First-principles data

| crystal | space group | case | theory | remark | result | expt. |
|---|---|---|---|---|---|---|
| Ge5Si3 | #156 | +3.6% uniaxial strain along [1-100] | DFT (PBEsol) | - | a-axis lattice constant 4.032 Å; lattice constant c 12.84 Å; D_calc 4.201 g/cc; mean nearest-neighbor separation 2.408 Å; minimum first-shell coordination distance d_min of Ge 2.391 Å; maximum first-shell bond length around germanium 2.473 Å | - |
| Ru2B3 | #194 | - | DFT-LDA | - | average DOS within approximately ±0.2 eV of the Fermi level 0.199 states/eV per atom | - |
| W2TeO9 | #65 | - | DFT (PBE) | doubtful | mh* (harmonic average over directions) 1.696 m_e | - |
| Al8P7As | #160 | +1.5% biaxial strain in the (0001) plane | DFT (PBE) | - | average volume per atom 21.7 Å³/atom | - |
| WMoS2Te2 | #187 | +0.5% uniaxial strain along [0001] | PET-OMAD-S+D3(BJ) (machine-learned potential) | - | average volume per atom 19.4 Å³/atom | - |
| half-Heusler MnCoSb | F-43m | - | DFT (r2SCAN) | doubtful; without LO-TO splitting | ω_max(Γ) 245 1/cm | - |
| TiTaRu2 | #123 | - | MACE-MPA-0 (machine-learned potential) | - | min. optical phonon freq. at Γ (imag. as negative) 99.42 1/cm | - |
| cesium strontium chloride (CsSrCl3) | #8 | +1.5% uniaxial strain along [100] | DFT (PBEsol) | - | computed lowest direct band-gap energy E_dir 5.128 eV | - |
| GeBi4Te7 | P-3m1 | +1.5% biaxial strain in the (0001) plane | DFT-LDA | - | computed lowest direct band-gap energy E_dir 0.293 eV | unstrained GeBi4Te7 (P-3m1): band gap = 0.21 eV (powder, temperature dependence of resistivity in the intrinsic region) |
| MgZn3Te4 | I-42m | -0.8% uniaxial strain along [110] | DFT (PBEsol) | - | strain energy 0.355 meV atom⁻¹; uniaxial stress (tension positive) -0.441 GPa | - |
| TiRh | P-6m2 | - | LAK | doubtful: it relaxed to a cell whose proportions differ from the given one's by over 8% | average DOS within approximately ±0.2 eV of the Fermi level 1.188 states/eV per atom; mean Fermi velocity ⟨vF⟩ 2.726 10⁵ m/s | - |
| Cs2Bi2Ni2O7 | P-3m1 | - | PBE+U | - | enthalpy of formation -1.36 eV atom⁻¹ | - |
| Zn3HgSeSTe2 | P3m1 | - | MACE-MPA-0 (machine-learned potential) | - | Hill shear modulus 15.13 GPa; Young's modulus E in the Hill approximation 40.60 GPa; second-order elastic constant C11 60.40 GPa; second-order elastic constant C12 34.64 GPa; second-order elastic constant C13 27.73 GPa; second-order elastic constant C33 85.02 GPa | - |
| Fe4Co3Pt | #123 | -2% biaxial strain in the (100) plane | DFT (PBE) | - | lattice constant c 2.822 Å; D_calc 10.18 g/cc; mean nearest-neighbor separation 2.466 Å; minimum first-shell coordination distance d_min of Pt 2.600 Å; maximum first-shell bond length around platinum 3.016 Å; relative change in the (100) interplanar spacing 3.672 % | - |
| orthorhombic TiNiSi | Pnma | -1% biaxial strain in the (001) plane | DFT (PBE) | - | maximum first-shell bond length around nickel 2.893 Å; relative change in the (001) interplanar spacing 0.698 % | - |
| Si2CGe | #160 | - | GFN1-xTB (tight binding) | - | average DOS within approximately ±0.2 eV of the Fermi level 0.113 states/eV per atom | - |
| W2S3Se | #156 | - | PBE+D3(BJ) | - | average volume per atom 18.0 Å³/atom | - |
| Cd2Hg2Cl3I5 | Pmm2 | +1% biaxial strain in the (001) plane | PBE+D3(BJ) | - | electron effective mass 0.25 m_e | - |
| Mg3ZnO4 | #221 | +1.5% shear strain between [001] and [110] | DFT (PBEsol) | - | total (electronic + ionic) dielectric constant 12.8 | - |
| lanthanum lutetium oxide (LaLuO3) | #164 | at 6 GPa | DFT (PBE) | - | volume change -4.256 % | - |
| Ga5Al3Se8 | #156 | - | PBE0@PBE | - | computed bandgap energy 2.24 eV | - |
| YScIn2N4 | #166 | -1.5% uniaxial strain along [11-20] | PBEsol0 | - | computed bandgap energy 3.58 eV | - |
| Pb6SeS2Te3 | #157 | - | DFT (PBEsol) | - | average volume per atom 37.9 Å³/atom | - |
| FeB-type titanium monosilicide | #62 | -0.75% biaxial strain in the (001) plane | optB88-vdW | - | average DOS within approximately ±0.2 eV of the Fermi level 0.318 states/eV per atom | - |
| CuAlCr2Te6 | R3 | - | DFT (PBE) | - | magnetic moment 0.51 μB per atom | - |
| Sb2MnO5 | #36 | - | PBE+U | - | a-axis lattice constant 13.97 Å; lattice constant b 5.775 Å; lattice constant c 5.439 Å | - |
| ZrVSi2 | #31 | +3.6% shear strain between [001] and [010] | DFT (r2SCAN) | - | average DOS within approximately ±0.2 eV of the Fermi level 0.577 states/eV per atom | - |
| In2GaAlO6 | R3 | - | DFT (PBEsol) | - | D_calc 6.451 g/cc; mean nearest-neighbor separation 1.964 Å; a-axis lattice constant 5.177 Å; lattice constant c 14.05 Å; average distance from the In site to its 6 nearest neighbors 2.195 Å | - |
| K4FeNi3F12 | #65 | - | PBE+U | - | average volume per atom 13.8 Å³/atom | - |
| cadmium telluride (CdTe) | - | +3% biaxial strain in the (111) plane | PET-MAD-S 1.6+D3(BJ) (machine-learned potential) | - | strain energy 12.37 meV atom⁻¹; average in-plane stress (tensile positive) 1.938 GPa | - |
| LiInBr4 | #156 | - | DFT-LDA | - | enthalpy of formation -1.08 eV atom⁻¹ | - |
| Ga2TeSe | - | sheet, +1% biaxial strain in its plane | DFT (PBEsol) | - | strain energy 1.418 meV atom⁻¹; mean in-plane 2D stress (positive = tensile) 0.786 N/m | - |